First-principles data

rigid-ion Morse (force field) run on MgZnO2 in P-6m2, -3% biaxial strain in the (0001) plane finished: energy relative to the unstrained cell = 20.41 meV/atom, mean in-plane stress, positive in tension = -10.75 GPa
EAM (force field) run on gamma-AlTi, +3% equibiaxial strain in (001) finished: volume = 17.2 Å³/atom
GGA-PBEsol run on hexagonal InGaO3 in P63/mmc, at 9 GPa finished: lowest optical phonon at the zone centre (negative if imaginary) = 84.12 cm⁻¹
r²SCAN run on cubic Mo2NbZr in Fm-3m (remark: doubtful) finished: density of states within about 0.2 eV of the Fermi level = 1.080 states/eV per atom
GGA-PBEsol run on tetragonal TaHfC2 in P4/nmm finished: volume = 11.5 Å³/atom
r²SCAN+rVV10 run on B3 ZnO finished: calculated band gap = 1.08 eV; vs experiment: band gap = 3.27 eV (zinc blende)
GGA-PBEsol run on beta-SrCN2 finished: calculated smallest direct gap = 4.174 eV
LDA run on rhombohedral AlBP2 in R3m finished: volume = 15.5 Å³/atom
PBE+D3(BJ) run on trigonal Sn2CaGe2 in P-3m1 finished: calculated band gap = 0.00 eV
GGA-PBEsol run on C15 HfW2 in Fd-3m, +1% uniaxial strain along [111], other dimensions held finished: resistivity from phonons at 300 K (in the basal plane) = 11.29 μΩ cm, resistivity from phonons at 300 K (along c) = 11.39 μΩ cm, electron-phonon coupling constant λ = 0.211, electrons' mean free path at 300 K = 15.05 nm
GGA-PBE run on delta-TiH2 in Fm-3m, -1% equibiaxial strain in (001) finished: resistivity times mean free path, ρλ (in the basal plane) = 12.77 10⁻¹⁶ Ω m², resistivity times mean free path, ρλ (along c) = 11.51 10⁻¹⁶ Ω m², energy relative to the unstrained cell = -0.672 meV/atom, mean in-plane stress, positive in tension = 0.659 GPa
GGA-PBEsol run on D022 Al3Ti in I4/mmm, +0.75% equibiaxial strain in (001) finished: resistivity times mean free path, ρλ (in the basal plane) = 14.11 10⁻¹⁶ Ω m², resistivity times mean free path, ρλ (along c) = 14.81 10⁻¹⁶ Ω m², energy relative to the unstrained cell = 1.599 meV/atom, mean in-plane stress, positive in tension = 1.982 GPa
PET-OMAD-S (machine-learned potential) run on LT-PtTiGe finished: longitudinal speed of sound in a polycrystal = 4.799 km/s, transverse speed of sound in a polycrystal = 2.399 km/s, elastic Debye temperature = 310.1 K
HSE06 run on cubic KF in Fm-3m, at 5 gigapascals finished: calculated smallest direct gap = 9.052 eV; vs experiment: KF (Fm-3m) at ambient pressure: band gap = 10.5 eV
MACE-MPA-0+D3(BJ) (machine-learned potential) run on rhombohedral NaN3 finished: bulk modulus = 34 GPa; vs experiment: NaN3 (C2/m): bulk modulus = 17.56 GPa (equation of state)
GGA-PBEsol run on cubic Na3K5S4 in P-43m finished: density = 1.844 g/cm³, mean distance to the nearest neighbour = 3.039 Å, lattice constant a = 7.071 Å, mean distance from Na to its 4 nearest neighbours = 3.039 Å, mean distance from K to its 4 nearest neighbours = 3.076 Å
Vashishta (force field) run on 2H-SiC (remark: without LO-TO splitting) finished: top optical phonon = 1009 cm-1; vs experiment: SiC (3C (zinc blende), F-43m): highest zone-centre phonon = 797.5 cm⁻¹ (292 K, FTIR reflectance)
r²SCAN run on GaAlN2 in P3m1, -1% biaxial strain in the (11-20) plane finished: calculated smallest direct gap = 3.455 eV
PET-OMat-S (machine-learned potential) run on tetragonal HgCd2SSe2 in I-4m2 finished: elastic constant C44 = 22.69 GPa, Poisson's ratio (Hill average) = 0.347, longitudinal speed of sound in a polycrystal = 3.349 km/s, transverse speed of sound in a polycrystal = 1.619 km/s, elastic Debye temperature = 176.5 K
GGA-PBEsol run on monoclinic Mo2NbTa in P2/m finished: volume = 16.3 Å³/atom
PBEsol on HSE06 bands+SOC run on tetragonal AlSc2N3 in I4/mmm, +3% strain applied along the [001] axis finished: electron mobility at 300 K (mean over directions) = 466.0 cm²/(V s), electron mobility at 300 K (along the stress) = 55.88 cm²/(V s), electron mobility at 300 K (across the stress, on average) = 671.0 cm²/(V s), hole mobility at 300 K (mean over directions) = 275.2 cm²/(V s), hole mobility at 300 K (along the stress) = 134.2 cm²/(V s), hole mobility at 300 K (across the stress, on average) = 345.8 cm²/(V s)
r²SCAN run on cubic GaSb, -3.6% (001) biaxial strain, out-of-plane dimension fixed finished: energy relative to the unstrained cell = 31.14 meV/atom, mean in-plane stress, positive in tension = -5.292 GPa
PBEsol+D3(BJ) run on rock-salt LaS in Fm-3m finished: volume = 23.6 Å³/atom; vs experiment: volume = 24.24 Å³/atom (diffraction)
GGA-PBE run on rhombohedral CdPb3S4 in R-3m (remark: doubtful) finished: mean electron mass = 0.25 m_e
GGA-PBEsol run on Ba3ZnCd2 in P-3m1 finished: longitudinal speed of sound in a polycrystal = 2.815 km/s, transverse speed of sound in a polycrystal = 1.645 km/s, elastic Debye temperature = 166.7 K
r²SCAN run on tetragonal MoWC in I-4m2 finished: volume = 12.3 Å³/atom
GGA-PBE run on hexagonal V2TiCN2 in P-6m2 finished: energy of formation = -0.90 eV/atom
LDA (VWN) run on Ga-I finished: density of states within about 0.2 eV of the Fermi level = 0.215 states/eV per atom, mean Fermi velocity = 7.763 10⁵ m/s
r²SCAN run on rhombohedral Bi in R-3m (remark: doubtful) finished: density of states within about 0.2 eV of the Fermi level = 0.064 states/eV per atom
GGA-PBEsol run on zinc blende ZnTe, -0.5% equibiaxial strain in (111) finished: volume = 27.7 Å³/atom; vs experiment: unstrained ZnTe (F-43m): volume = 28.08 Å³/atom (diffraction)
non-SCC DFTB (tight binding) run on cubic BN, at 16 gigapascals finished: calculated smallest direct gap = 9.381 eV; vs experiment: BN (hexagonal (layered), P63/mmc): smallest direct gap = 6.42 eV (film, 300 K, photocurrent excitation spectroscopy)
GGA-PBEsol run on cubic AuSb2 in Pa-3, at 8 gigapascals finished: volume = 22.9 Å³/atom; vs experiment: AuSb2 (Pa-3) at ambient pressure: volume = 24.60 Å³/atom (diffraction)